Simulation summary

| Compound | Symmetry | Case | measured | Functional | Remark | Result |
|---|---|---|---|---|---|---|
| Cu2HgSiSe4 | I-4 | - | - | HSE06 | - | calculated E_gap 1.07 eV |
| HgZnS2 | P3m1 | - | - | PBE0@PBE | - | calculated E_gap 1.95 eV |
| RbKCa2F6 | Fm-3m | - | - | SevenNet-l3i5 (machine-learned potential) | without LO-TO splitting | highest Γ-point phonon frequency 454 cm-1 |
| Mg6ZnO7 | R-3m | +2.4% biaxial strain in the (0001) plane, other dimensions held | - | PBE | - | average distance from each atom to its closest neighbor 2.160 Å; shortest center-to-vertex distance in the Mg coordination polyhedron 2.145 Å; maximum distance from Mg to its first-shell neighbors 2.164 Å |
| sodium metabismuthate | R-3 | on the lattice of NaNbO3 | - | PBE | - | electron effective mass 0.37 mₑ |
| Li2Cl3 | R-3c | - | - | PBEsol | - | atomic volume 18.8 Å^3/atom |
| Pb4SiC3 | P3m1 | at 2 GPa | - | rev-vdW-DF2 | - | atomic volume 20.3 Å^3/atom |
| Hf2Ta3O10 | C2/m | on the lattice of Hf2Zr3O10 | - | PBEsol | - | average distance from each atom to its closest neighbor 2.122 Å; average nearest-neighbor distance at the 8-coordinate Ta site 2.181 Å |
| AuGe2 | Fm-3m | - | - | PBEsol | - | density 9.542 g/cc; average distance from each atom to its closest neighbor 2.684 Å; a-axis length 6.199 Å; average nearest-neighbor distance at the 4-coordinate Ge site 2.684 Å |
| titanium(IV) oxide (anatase) | - | -2.25% uniaxial strain along [001] | unstrained TiO2 (I41/amd): volume = 11.37 Å³/atom (298 K, diffraction) | Buckingham (force field) | - | atomic volume 11.2 Å^3/atom |
| SnGeBi4Te8 | - | sheet | - | HSEsol | doubtful | electron affinity χ 4.94 eV |
| YGaAlN3 | P3m1 | - | - | PET-OMat-S (machine-learned potential) | doubtful: the cell is unstable against strain in DFT | compression modulus 136 GPa |